ordered Sr1.5Ca0.5Rh3Zn (space group R3m) was studied in r²SCAN, where its theoretical density equals 7.774 g/cm³, its average distance from each atom to its closest neighbor equals 2.783 Å, its a equals 5.546 Å, its c lattice constant equals 25.28 Å, its mean nearest-neighbour (NN) distance of strontium for a coordination number of 16 equals 3.217 Å and its mean nearest-neighbour (NN) distance of calcium for a coordination number of 16 equals 3.200 Å.
Within GGA-PBEsol, ordered Al1.5Ga0.5S1.5Se1.5 (space group R3) (remark: without LO-TO splitting) is found to have an ω_max(Γ) of 365 cm-1.
Within MACE-MPA-0 (machine-learned potential), intermetallic Ti4RhPd (space group P4/mmm) (remark: without LO-TO splitting) is found to have an ω_max(Γ) of 332 cm-1.
In experiments on Cl (Cmce) at ambient pressure, the volume is 28.35 Å³/atom (100 K, diffraction). Cl (space group Cmce) (at 4 GPa) was studied in r²SCAN+D3(BJ), where its average volume per atom equals 21.5 Å^3/atom.
intermetallic Rh2PtAl3 (space group P4/mmm) was studied in OFR2, where its density of states N(E) averaged over approximately E_F ± 0.4 eV equals 0.426 states/eV per atom.
lithium magnesium zirconium selenide (Li2MgZrSe4) (space group P2/m) was studied in r²SCAN, where its directionally averaged hole effective mass (harmonic mean) equals 0.472 m0.
tin cadmium zinc selenide (SnCdZn6Se8) (space group P-42m) was studied in r²SCAN, where its formation energy per atom equals -0.69 eV per atom.
Within vdW-DF-C09, Ag2MgSiS4 (space group I-42m) is found to have an average volume per atom of 21.6 Å^3/atom.
HgInPSe (space group R3m) was studied in PET-OMat-S (machine-learned potential), where its highest Γ-point phonon frequency of the simulation cell equals 314.1 cm-1.
ordered C2Si0.5Ge2.5 (space group Cm) was studied in DFT-LDA, where its average volume per atom equals 13.0 Å^3/atom.
Within N12-SX, AlAgCsFrCl6 (space group F-43m) is found to have a calculated E_g (direct) of 3.628 eV.
Within r²SCAN, Na3BiS4 (space group I-42m) (remark: doubtful) is found to have a directionally averaged hole effective mass (harmonic mean) of 2.109 m0.
Within r²SCAN, TaSnSe2 (space group P-6m2) is found to have an a of 3.437 Å, a c lattice constant of 9.251 Å, a theoretical density of 8.028 g/cm³, an average distance from each atom to its closest neighbor of 2.682 Å and a mean nearest-neighbour (NN) distance of tin for a coordination number of 2 of 2.964 Å.
Within mBEEF, intermetallic ZrW2Mo5 (space group I4/mmm) (in the TaW2Mo5 lattice) is found to have a density of states N(E) averaged over approximately E_F ± 0.2 eV of 0.505 states/eV per atom.
Within PET-OMat-S (machine-learned potential), MgZrRh (space group P4/nmm) is found to have a softest optical mode frequency at q = 0 (negative if unstable) of 87.21 cm-1.
Within HSE, delafossite InCuO2 (space group R-3m) (shear strain of +1.2% between the [0001] and [1-100] directions) is found to have a softest optical mode frequency at q = 0 (negative if unstable) of 125.6 cm-1.